Simulation summary

With DFT-PBEsol, we obtain for the (110) surface of rock-salt BaS (Fm-3m) (15.7 Å film) a specific surface energy of 0.72 J/m².
Calculations on Cd₆Te₅Se(101̄0) surface (P31m, no. 157) (6.9-Å-thick slab) with DFT-PBE yield a specific surface energy of 0.19 J/m².
Calculations on a (100)-oriented slab of AlSnN₂Br (about 7 Å thick, orientation given in the ordered crystal's axes, with iodine in place of the outermost bromine) with DFT-PBE yield a WF of 5.03 eV.
Calculations on Ga₂AlN₃(010) surface (Imm2, no. 44) (19.1-Å-thick slab) with HSE06@PBE yield a calculated direct band gap of 3.335 eV. Experiment gives Ga2AlN3 (alloy, P63mc) a band gap of 4.09 eV (film, photoluminescence peak).
With PBE0@PBE, we obtain for the neutral O vacancy (site 3 of 5) in MgZn₄O₅ (Cm, no. 8) (periodic cell with 30 atoms) a calculated largest gap near EF of 3.883 eV and a calculated energy gap between occupied and unoccupied states of 3.883 eV. In experiments on Zn0.8Mg0.2O (alloy, wurtzite, P63mc), the optical gap is 3.75 eV (film, 300 K, nominal composition, Mg fraction 0.1725 by EDX, Tauc plot of absorption).
Calculations on AgPbSn(110) surface (Fmmm, no. 69) (9.9-Å-thick slab) with DFT-PBEsol yield a specific surface energy of 0.60 J/m².
With DFT-r2SCAN, we obtain for the neutral S vacancy (site 1 of 4) in MgZn₃S₄ (P3m1, no. 156) (32-atom simulation cell, with respect to the elemental phases) (remark: doubtful: it includes the strain energy of another functional's geometry) a defect formation energy of 4.04 eV.
Calculations on zinc-blende cadmium telluride with r2SCAN+D4 yield a cell volume per atom of 34.8 A^3/atom. Experimentally, CdTe (F-43m) has a volume of 34.01 Å³/atom (diffraction).
With r2SCAN+D3(BJ), we obtain for In₃GaSe₂S₂ (Pm, no. 6) a direction-averaged hole mass mh (harmonic mean) of 0.309 m_0 and an In₃GaSe₄–In₃GaS₄ mixing energy (Pm endmembers as reference) of 6.233 meV atom⁻¹.
With DFT-PBE, we obtain for the (010) surface of CsRbAu2Se2 (Amm2) (7.2 Å film) a VBM depth below vacuum of 4.25 eV.
Calculations on InGaNAs(112̄0) surface (R3m, no. 160) (5.6-Å-thick slab) with r2SCAN+D3(BJ) yield an EA of 4.60 eV.
Calculations on TaNbAl₆(010) surface (C2/m, no. 12) (5.8-Å-thick slab) with DFT-r2SCAN (remark: doubtful: it includes the strain energy of another functional's geometry) yield a specific surface energy of 2.19 J/m².
With DFT-PBEsol, we obtain for Pd substituting for Co in ScZrCo₄ (F4̄3m, no. 216) (site fraction 1/16) (remark: doubtful) a total spin moment per cell of 9.837 Bohr magnetons and a largest local magnetic moment (spin contribution) of 0.887 Bohr magnetons.
Calculations on Ni₂MnGa (I4/mmm, no. 139) with DFT-PBE yield a cell volume per atom of 12.2 A^3/atom.
With DFT-PBEsol, we obtain for a neutral Hg self-interstitial in BaHg (Pm3̄m, no. 221) (periodic cell with 32 atoms) a maximum host-atom displacement of 0.639 angstrom.
Calculations on epsilon-FeSi-type nickel monosilicide(001) surface (9.0-Å-thick slab) with WC yield a WF of 4.78 eV. When NiSi (Pnma) is measured, the work function is 4.82 eV.
Calculations on a 2D sheet of Hf₃ZrS₅Se₃ (Pm, no. 6) (2-layer) with DFT (LDA) yield a VBM depth below vacuum of 6.07 eV.
With DFT-PBEsol, we obtain for Sc₂CuGeN₄ (P6̄m2, no. 187) a density of states N(E) averaged over approximately EF ± 0.2 eV of 0.435 states/eV per atom.
Calculations on 2H-copper indium oxide (P6₃/mmc, no. 194) with DFT-PBE yield a calculated largest gap near EF of 0.278 eV and a calculated energy gap between occupied and unoccupied states of 0.278 eV.
With DFT-PBEsol, we obtain for a (001)-oriented slab of Sc₂InN₃ (approx. thickness: 10 Å, orientation: {110} (parent cubic basis)) a VBM depth below vacuum of 3.78 eV.
Calculations on bcc niobium metal(001) surface (11.6-Å-thick slab) with DFT-PBE yield a specific surface energy of 2.37 J/m². As measured, Nb (Im-3m) has a mean surface energy of 2.1 J/m² (high temperature, near melting point).
Calculations on the neutral Y vacancy in Sc₄YN₅ (C2/m, no. 12) (50-atom simulation cell, with respect to the elemental phases) with DFT-r2SCAN yield a defect formation energy of 9.17 eV.
Calculations on Sb₂Sn₂O₇ (Fd3̄m, no. 227) with LAK yield a direction-averaged hole mass mh (harmonic mean) of 2.680 m_0.
With HSE06+D3(BJ), we obtain for Bi₃SbS₂Te₃Se (Cm, no. 8) (remark: doubtful: it includes the strain energy of another functional's geometry) a Bi₃SbS₂Te₄–Bi₃SbS₂Se₄ mixing energy (Cm endmembers as reference) of 7.744 meV atom⁻¹.